First-principles data

According to LAK, ReWS3Se in P3m1 has a calculated band gap of 0.0 eV. According to HSE06@PBE, ordered Cs0.5K0.5Br in P4/mmm has a calculated band gap of 4.9 eV. At the DFT (LDA) level, C14 Laves phase NbFe2 (remark: doubtful) shows a calculated band gap of 0.0 eV. According to DFT (LDA), ordered MgSi0.5Ge0.5N2 in Pc has a calculated band gap of 3.6 eV. At the DFT (PBEsol) level, the (11-20) surface of InGaSb2 in P3m1 (4.5 Å film) shows a calculated band gap of 1.3 eV. Experiment gives bulk Ga0.5In0.5Sb (alloy, F-43m) a band gap of 0.43 eV. According to DFT (PBEsol), YErNi2Sb2 in P-4m2 has a calculated band gap of 0.0 eV. At the DFT (PBE) level, Al5InWO12 in P1 shows a calculated band gap of 2.9 eV. At the hybrid DFT (HSE06) level, a sheet of InTe in R3m (1 layer) shows a calculated band gap of 2.3 eV. Experiment gives InTe (P63/mmc) a band gap of 2.1 eV (film, 1 layer, scanning tunnelling spectroscopy). At the DFT (PBEsol) level, the (010) surface of InAl3As4 in Cm (8.2 Å film) shows a calculated band gap of 1.1 eV. According to DFT (PBEsol), a (0 0 1)-oriented surface of pyrite CoS2 (slab thickness = 5.4 Å) (remark: doubtful: the gap is so narrow that the bands may be crossed or inverted) has a calculated band gap of 0.1 eV. In the lab, bulk CoS2 (Pa-3) shows a band gap of 0 eV (a metal, no gap). According to hybrid DFT (HSE06), cubic BaTiO3 in Pm-3m has a calculated band gap of 3.3 eV. As measured, it has a band gap of 3.41 eV (thermal gap from high-temperature equilibrium conductivity (above 600 C), conductivity minimum vs PO2). At the DFT (PBE) level, Mg2SnSiN4 in P21 shows a calculated band gap of 2.2 eV. According to DFT (PBEsol), a (11-20)-oriented surface of ordered In0.4Ga0.6P0.2As0.8 in R3m (slab thickness = 6.1 Å) has a calculated band gap of 0.3 eV. According to HSE06@PBE, ordered Hf0.5Zr0.5SiO4 in I-4m2 has a calculated band gap of 7.1 eV. According to DFT (PBE), the (11-20) surface of Sn2SeTe in R-3m (4.4 Å film) has a calculated band gap of 1.1 eV. According to hybrid DFT (HSE06), K2PdCl4 in P4/mmm has a calculated band gap of 3.1 eV. In the lab, K2PdCl4 (P4/mmm) shows an optical gap of 1.83 eV (single crystal, 8 K, optical absorption). At the hybrid DFT (HSE06) level, In2AlGaO6 in R3 shows a calculated band gap of 3.8 eV. According to DFT (PBE), a (1 1 1)-oriented surface of Cu3Au-type VPt3 (slab thickness = 11.3 Å) has a calculated band gap of 0.0 eV. At the HSEsol level, LiCuBr2 in Pmn21 shows a calculated band gap of 3.1 eV. At the r2SCAN+SOC level, TaMoCN in P3m1 shows a calculated band gap of 0.0 eV. According to hybrid DFT (HSE06), a (101) surface slab of BaZn2As2 (slab thickness of about 12 Å, indexed in the ordered cell, As atoms nearest the surface replaced with Bi) has a calculated band gap of 0.0 eV. At the DFT (PBEsol) level, InAuSb2 in P3m1 shows a calculated band gap of 0.0 eV. According to DFT (PBE), ferroelectric LiNbO3 in R3c has a calculated band gap of 3.5 eV. When it is measured, the optical gap is 3.8 eV (single crystal, approximate, absorption edge at 330 nm). According to HSE06@PBE, a (0001) surface slab of SiO2 (thickness ≈ 9 Å, S substituted for the outermost O) has a calculated band gap of 4.2 eV.